Computed values

In2Ga2SeTe3 (Fmm2), +1.5% biaxial strain in the (100) plane by DFT-HSE06 => computed band gap 0.92 eV
WSiC<sub>2</sub> (P3m1), +4.5% shear strain between [11-20] and [1-100] by PW91 => computed band gap 0.00 eV
ZrPtAs2Cl2 (P2/m) by DFT-PBE => computed band gap 0.00 eV
AgCl (Pm-3m) by DFT-PBEsol => computed band gap 0.54 eV; vs experimental value: AgCl (Fm-3m): band gap = 3.3 eV (approximate)
NiMoP<sub>2</sub> (P6<sub>3</sub>/mmc), +2.4% uniaxial strain along [0001] by DFT (LDA) => computed band gap 0.00 eV
InGa<sub>2</sub>BN<sub>4</sub> (Cm), at 20 GPa by GW (G0W0@PBE) => computed band gap 2.38 eV
GeSb<sub>2</sub>Se<sub>4</sub>, ultrathin sheet by RPBE+SOC => computed band gap 0.00 eV
TiVSi4 (F222), +2% biaxial strain in the (100) plane by SCAN => computed band gap 0.00 eV
ordered Sn<sub>0.375</sub>Ge<sub>0.625</sub> (P-43m) by SCAN => computed band gap 0.00 eV
Cu<sub>2</sub>SiP<sub>2</sub> (Pmmm) by DFT-PBE => computed band gap 0.00 eV
Pt4SeS7, sheet, +1% biaxial strain in its plane by DFT-r2SCAN => computed band gap 1.86 eV
zinc blende Si<sub>0.5</sub>Ge<sub>0.5</sub> by DFT-HSE06 => computed band gap 1.19 eV; vs experimental value: Si0.5Ge0.5 (alloy, amorphous): optical gap = 1.45 eV (film, hydrogenated a-Si,Ge:H, about 50 at.% Ge, glow discharge, Tauc plot)
ordered Ga<sub>0.75</sub>Al<sub>0.25</sub>N (P3m1) by DFT-PBEsol => computed band gap 2.31 eV; vs experimental value: Ga0.75Al0.25N (alloy, P63mc): band gap = 3.95 eV (film, 106 nm, 300 K, spectroscopic ellipsometry)
NiCu5 (C2/m), -2% biaxial strain in the (001) plane by DFT (LDA) => computed band gap 0.00 eV
CuGaI<sub>4</sub> (I-4), +0.75% biaxial strain in the (001) plane by GLLB-SC => computed band gap 3.05 eV
GaAl3As4 (P2/m), +1% biaxial strain in the (100) plane by PBE+D3 => computed band gap 0.00 eV; vs experimental value: unstrained Ga0.25Al0.75As (alloy, F-43m): band gap = 2.0 eV (300 K, indirect, Schottky barrier photoresponse)